Ag3AsO4 [P-43n], Al substituting for Ag, 16.7% Al by r²SCAN (remark: doubtful: the average over energy may be far from the value at the Fermi level itself, and can even change the other way) → average DOS within approximately ±0.4 eV of the Fermi level 0.266 states/eV per atom
InGa5AlSb7 [#8], neutral missing Sb atom (v(Sb)) (site 4 of 7), periodic cell with 28 atoms by v2-sregTM → computed energy of the lowest unoccupied state relative to the highest occupied state 0.000 eV
Hf4V4SiGe3 [#38] by MACE-MPA-0 (machine-learned potential) → Γ-point frequency of the computational cell's topmost phonon branch 344.0 1/cm, ΔH_mix relative to HfVGe (I4/mmm) and HfVSi (I4/mmm) -1.421 meV/atom
Y2RuAgC [#123], Cu atom occupying an Ag lattice site (Cu(Ag)), 1 out of 6 by GGA-PBEsol → average DOS within approximately ±0.4 eV of the Fermi level 0.460 states/eV per atom
Mg2Cr2O7 [#12], (1 1 0) surface plane, slab thickness = 4.9 Å by r²SCAN → average nearest-neighbor distance ⟨dNN⟩ 1.747 Å, film thickness t from the outermost nuclear positions 4.171 Å, separation of the closest pair of atoms 1.678 Å
Pd5Au7 [#12], (1 0 0) surface plane, slab thickness = 19.3 Å by GGA-PBEsol → WF 5.3 eV
Ru2Co [#164] by optB88-vdW → average DOS within approximately ±0.2 eV of the Fermi level 1.350 states/eV per atom, mean Fermi speed 3.978 10⁵ m/s, spin polarization near EF -1.21 %, max. atomic spin moment ms 0.757 μ_B
CdSn5Te6 [#12], neutral H interstitial (H(i)), periodic cell with 36 atoms by HSE → computed energy of the lowest unoccupied state relative to the highest occupied state 0.000 eV
gamma titanium monoaluminide, Cu atom occupying an Al lattice site (Cu(Al)), 1 out of 16 by SevenNet-l3i5 (machine-learned potential) → substitution energy 0.5 eV
Mg2Pd5Al [#55], Cd atom occupying a Mg lattice site (Cd(Mg)), 1 out of 8 by HSE → substitution energy 1.0 eV
Ca12Ag11PdAl18 [#8] by r²SCAN → average DOS within approximately ±0.4 eV of the Fermi level 0.447 states/eV per atom
PtNiCu2 [#139], Pd atom occupying a Ni lattice site (Pd(Ni)), 1 out of 8 by GGA-PBEsol (remark: doubtful: two programs disagree under PBEsol) → cell spin magnetic moment 0.726 μ_B
InGa2Te3, neutral Ga-on-Te antisite defect (Ga(Te)) (site 6 of 6) in a sheet, periodic cell with 36 atoms by LDA (remark: doubtful) → cell spin magnetic moment 0.288 μ_B, max. atomic spin moment ms 0.022 μ_B
BaGe3 [I4/mmm] by MACE-MPA-0 (machine-learned potential) → elastic modulus C44 20.86 GPa, Poisson's ratio (Voigt–Reuss–Hill average) 0.294, polycrystalline longitudinal elastic wave velocity vl 3.582 km s⁻¹, speed of sound (shear waves, polycrystal) 1.936 km s⁻¹, Debye characteristic temperature from elastic data 218.8 K; vs experimental value: Debye temperature 266 K (polycrystal, calorimetric, normal-state heat capacity)
SbSeCl, S substituting for Se in a sheet, 1 in 10 by HISS → computed largest energy gap near the Fermi level 2.143 eV, computed energy of the lowest unoccupied state relative to the highest occupied state 2.143 eV
CuO2Br [#166], (11-20) surface plane, slab thickness = 4.7 Å by r²SCAN → computed E_gap 0.0 eV